DFT results

When gamma-MgH2 (space group Pbcn) is calculated with HSE06, the effective mass of electrons is 0.51 m_0.
We ran LDA on Cs2InBiI6 (space group R3) (on the lattice of Rb2InBiI6) and found that its computed min. direct gap is 0.761 eV.
When PbCd3SeTe3 (space group R3m) is calculated with PET-OMAD-S (machine-learned potential), the arithmetic mean of the Voigt and Reuss shear moduli is 4.66 GPa, the VRH-averaged elastic modulus E is 13.45 GPa, the elastic constant C11 is 48.48 GPa, the elastic constant C12 is 34.20 GPa, the elastic constant C13 is 31.21 GPa and the elastic constant C33 is 55.05 GPa.
We ran r2SCAN on the Cu-In-Sn compound CuInSn6 (space group R-3) (remark: doubtful: it relaxed to a cell whose proportions differ from the given one's by over 8%) and found that its lowest zone-center optical phonon frequency (negative if imaginary) is 31.71 cm⁻¹.
When NaRuBi2O6 (space group R3) is calculated with SevenNet-l3i5 (machine-learned potential), the arithmetic mean of the Voigt and Reuss shear moduli is 27.41 GPa, the VRH-averaged elastic modulus E is 71.69 GPa, the elastic constant C11 is 125.1 GPa, the elastic constant C12 is 76.44 GPa, the elastic constant C13 is 33.97 GPa and the elastic constant C33 is 68.62 GPa.
We ran MACE-MPA-0 (machine-learned potential) on Bi2FeAlO6 (bismuth iron aluminum oxide) (space group P4/mmm) and found that its arithmetic mean of the Voigt and Reuss shear moduli is 88.56 GPa, its VRH-averaged elastic modulus E is 217.8 GPa, its elastic constant C11 is 268.0 GPa, its elastic constant C12 is 56.78 GPa, its elastic constant C13 is 82.34 GPa and its elastic constant C33 is 230.7 GPa.
When the Fe-Zr-Ga compound FeZr2Ga2 (space group P4/mbm) (lattice fixed to that of FeTi2Ga2) is calculated with r2SCAN, the density of states within about 0.2 eV of the Fermi energy is 0.514 states/eV per atom, the spin polarization near the Fermi level is 1.60 % and the largest local spin magnetic moment μ_spin is 2.219 μ_B.
We ran r2SCAN-L on the Mn-Co-Pb compound Mn2CoPb (space group F-43m) and found that its computed bandgap energy is 0.00 eV.
We ran rev-vdW-DF2 on V3Se4Te2 (space group P3m1) (FM spin arrangement) and found that its volume per atom is 22.2 Å3/atom.
When Cs2PbF6 (cesium lead fluoride) (space group Fm-3m) (lattice fixed to that of Cs2SnF6) is calculated with PBEsol, the lowest zone-center optical phonon frequency (negative if imaginary) is 30.97 cm⁻¹, the direction-averaged optical dielectric constant is 2.284, the long-wavelength index of refraction (isotropic average) is 1.511 and the birefringence (ne − no) is 0.000.
When the Ni-Al compound Ni7Al2 (space group P-3m1) is calculated with PBEsol+DMFT, the maximum long-time d-shell magnetic moment in the paramagnetic phase is 0.190 μ_B, the maximum equal-time d-shell moment is 1.020 μ_B and the quasiparticle mass enhancement is 1.679.
When the Pt-Au-Cu compound PtAu4Cu3 (space group Pmmm) is calculated with r2SCAN, the volume per atom is 15.1 Å3/atom.
When C4H8I4Sn (space group P-42_1c) (under 6 GPa pressure) is calculated with optPBE-vdW, the volume per atom is 15.1 Å3/atom. In experiments on C4H8I4Sn (P-421c) at ambient pressure, the volume is 19.25 Å³/atom (298 K, diffraction).
We ran N12 on CdHg3S3Te (space group R3m) and found that its volume per atom is 27.8 Å3/atom.
When Sc2PAlO6 (space group R3) is calculated with SevenNet-l3i5 (machine-learned potential), the lowest zone-center optical phonon frequency (negative if imaginary) is 153.3 cm⁻¹.
When Al7P2BiSb4 (space group R3m) is calculated with PET-OMat-S (machine-learned potential), the ΔHf is -0.17 eV atom⁻¹.
We ran PET-OMat-S (machine-learned potential) on MnCo2B4 (manganese cobalt boride) (space group Immm) and found that its arithmetic mean of the Voigt and Reuss shear moduli is 145.9 GPa, its VRH-averaged elastic modulus E is 372.6 GPa, its ν_VRH is 0.277, its polycrystalline longitudinal sound velocity is 8.384 km/s, its transverse acoustic velocity vT in polycrystalline form is 4.657 km/s and its Debye temperature ΘD from the average sound velocity is 784.8 K.
We ran MN12-SX on Mg3Nb6O11 (magnesium niobium oxide) (space group P-3m1) (-2.25% (0001) biaxial strain) and found that its computed bandgap energy is 1.26 eV.
We ran r2SCAN+rVV10 on the Ta-Ga compound Ta5Ga3 (space group I4/mcm) and found that its density of states within about 0.4 eV of the Fermi energy is 0.536 states/eV per atom.
We ran LAK on the Rh-Mn-Ga compound Rh2MnGa (space group Fm-3m) and found that its density of states within about 0.2 eV of the Fermi energy is 0.498 states/eV per atom, its average Fermi velocity is 3.815 10⁵ m/s, its spin polarization near the Fermi level is 54.30 % and its largest local spin magnetic moment μ_spin is 3.822 μ_B.
When the Ta-Mo compound TaMo (space group Fd-3m) is calculated with EAM (force field), the volume per atom is 16.6 Å3/atom.
When Hg3Zn2S5 (mercury zinc sulfide) (space group R3m) (+2% (11-20) biaxial strain) is calculated with r2SCAN, the strain energy Es is 6.028 meV per atom and the average in-plane normal stress (+ tensile, − compressive) is 2.117 GPa.
We ran r2SCAN on Sr3MoO6 (strontium molybdenum oxide) (space group P2_1/c) (under 8 GPa pressure) and found that its computed min. direct gap is 2.959 eV.
We ran BEEF-vdW on the Sc-Fe-Pd compound Sc5Fe4Pd (space group P4/mmm) and found that its density of states within about 0.2 eV of the Fermi energy is 1.003 states/eV per atom, its spin polarization near the Fermi level is -39.60 % and its largest local spin magnetic moment μ_spin is 2.109 μ_B.